Simulation summary

Within a learned potential, on slabs that it relaxed and DFT didn't, YCu2TlP2 (P-3m1) (face: (0 0 1)) is found to have a mean surface energy of the equilibrium shape, from slabs that a learned potential relaxed and DFT didn't of 0.71 J/m², a share of the equilibrium shape on its main form of face, from slabs that a learned potential relaxed and DFT didn't of 47 %, a flatness of the equilibrium shape, from slabs that a learned potential relaxed and DFT didn't of 2.52, an elongation of the equilibrium shape, from slabs that a learned potential relaxed and DFT didn't of 1, a sphericity of the equilibrium shape, from slabs that a learned potential relaxed and DFT didn't of 0.78 and a share of the equilibrium shape on {001}, from slabs that a learned potential relaxed and DFT didn't of 47 %.
Within r2SCAN, CuScO2 with 10^19.6 calcium dopant atoms per cubic centimetre, synthesized at 350 °C with the anion share set to 1 and the copper share to 1 is found to have an acceptor level of 0.256 eV.
Within r2SCAN meta-GGA, Pr5Pt3 (P6_3/mcm) is found to have a density of 9.92 g/cm³, an energy above competing phases of 36 meV/atom and a states at Fermi level of 0.80 per eV per atom.
Within r2SCAN, ZnTe containing 10^15.9 Li atoms/cm³, grown at 500 °C and anion richness 1 (0 = anion-poor, 1 = anion-rich) is found to have a log10 of the holes per cm³ of 17.98, an acceptor level of 0.0447 eV and a supersaturation of -0.898 eV.
SrCdSnS4 (I-4) was studied in r2SCAN meta-GGA, where its net magnetic moment equals 0.0 μB/atom.
Within HSE06+D3, chalcopyrite cadmium silicon diarsenide is found to have a volume of 23 Å³/atom.
NiPt2Zn (P4/mmm) was studied in DFT (PBE), where its volume equals 14 Å³/atom.
MgAl2Se4 (R-3m) was studied in HSE06+D3, where its net magnetic moment equals 0.0 μB/atom.
Within r2SCAN meta-GGA, Au3P2 (11-20) (R-3m) is found to have a work function of 5.2 eV.
ZnBeTe2 (P-4m2) was studied in r2SCAN+rVV10, where its density equals 5.43 g/cm³, its energy above competing phases equals 18 meV/atom and its cohesive energy equals 3.12 eV/atom.
ordered ZnZr0.5Ti0.5N2 (Pc) was studied in HSE06+D3, where its net magnetic moment equals 0.0 μB/atom.
cotunnite (PbCl2) (Pnma) was studied in G0W0 from r2SCAN, where its calculated band gap by G0W0 equals 4.76 eV. Measurements on it find a band gap of 4.86 eV (orthorhombic, 5 K, from n=1 and n=2 excitons, assumed hydrogenic, exciton series).
Within r2SCAN (Freysoldt), Al17Ga28In3N48 containing carbon as an impurity is found to have a (+/−) depth of -0.0584 eV, a correlation energy U of 0.535 eV and an optical ionisation energy of 0.969 eV.
Si: silicon with 2 Si and 1 Sn added, structure 6eb761 was studied in PBEsol, where its energy from the start equals -0.91 eV.
Rh6PbGe4 (P-6m2) was studied in r2SCAN meta-GGA, where its formation energy equals -0.5 eV/atom.
PON (P32) was studied in r2SCAN meta-GGA, where its volume equals 11 Å³/atom.
Within HSE06+D3, Pb2LaO3I (P4/nmm) is found to have a net magnetic moment of 0.0 μB/atom.
Within r2SCAN meta-GGA, H at an interstitial site (H_i) in CaPdCd (Pnma) is found to have a binding energy of one added H atom of 0.17 eV, a volume that one added H atom takes up of 3.4 Å³ and a change of the cell's net moment with one H atom added of 0.00 μB.
příbramite (copper antimony diselenide) was studied in DFT (PBE), where its volume equals 25 Å³/atom.
Within PBEsol, GaN: the GaN(10−10) surface with 2 Cl and 1 H added, structure 1e4ebe is found to have an energy from the start of 0.00 eV.
Within r2SCAN meta-GGA, VRhSb (Pnma) is found to have a volume of 17 Å³/atom.
GaSb containing 10^20.7 Zn atoms/cm³, grown at 700 °C and anion richness 0.85 (0 = anion-poor, 1 = anion-rich) was studied in r2SCAN, where its log10 of the holes per cm³ equals 20.70, its acceptor level equals 0.0106 eV and its log10 of the solubility per cm³ equals 20.81.
Cs3Cd2Cl7 (I4/mmm) was studied in HSE06+D3, where its calculated least direct gap equals 4.43 eV, its density equals 3.92 g/cm³ and its energy above competing phases equals -1 meV/atom.
zinc(II) fluoride (ZnF2) (P3_121) was studied in a hybrid's calculation of manganese's light (HSE06 ΔSCF on r2SCAN+U's structure, scaled to measurement), where its energy of Mn²⁺'s emission equals 2.09 eV.